MgHg4STe4 [I-4m2, tetragonal] by HSE06 → electron effective mass 0.05 m_0
Y3SiC [Pm-3m, cubic], lattice parameters set to Sc3SiC values by PBEsol (remark: without LO-TO splitting) → ω_max(Γ) 622 cm^-1
CoNiHg2 [P4/mmm] by r2SCAN (remark: not the ground state) → N(E) within ~0.2 eV of E_F 0.495 states/eV per atom, Fermi-surface average of v_F 5.456 10⁵ m/s, spin polarization P close to the Fermi level -11.46 %, max. atomic spin moment m_s 1.845 Bohr magnetons
WRuPtNi [I-4m2, tetragonal] by r2SCAN → ρ_0λ within the basal plane 12.43 10⁻¹⁶ Ω m², (ρλ)_c 8.013 10⁻¹⁶ Ω m²
B1 ZnO, uniaxially strained by -1.5% along [111] by PBEsol → lowest ω_opt(Γ) (< 0 if imaginary) 238.4 cm^-1, mean clamped-ion dielectric constant 5.399, isotropically averaged refractive index n(λ → ∞) 2.324, linear birefringence (e-ray index minus o-ray index) -0.011 [expt.: unstrained ZnO (P63mc): electronic permittivity = 3.7; unstrained ZnO (zincite, P63mc): refractive index = 2.013 (at 589 nm), size of the birefringence = 0.016 (at 589 nm, uniaxial positive)]
Cu4SSeTe2 [P3m1, trigonal], (10-10) in-plane biaxial strain of +3% by HSE06 → computed band gap 0.00 eV
WPt5 [P-62m, hexagonal] by OFR2 → cell volume per atom 15.1 Å³/atom
HfZrO4 [Pmn2_1, orthorhombic], uniaxially strained by +1.5% along [100] by r2SCAN (remark: without LO-TO splitting) → ω_max(Γ) 695 cm^-1
tetragonal BaO2, uniaxially strained by +0.75% along [001] by r2SCAN → cell volume per atom 16.7 Å³/atom [expt.: unstrained BaO2 (I4/mmm): volume = 16.52 Å³/atom (diffraction)]
LuScTa2O8 [P2, monoclinic] by r2SCAN → incompressibility 171 GPa
CdZn3O4 [P-4m2, tetragonal], uniaxially strained by -1% along [001] by MACE-MPA-0 (machine-learned potential) (remark: without LO-TO splitting) → ω_max(Γ) 508 cm^-1
ilmenite-type ZnSnO3 [R-3, rhombohedral], uniaxially strained by +1.2% along [0001] by r2SCAN → cell volume per atom 11.5 Å³/atom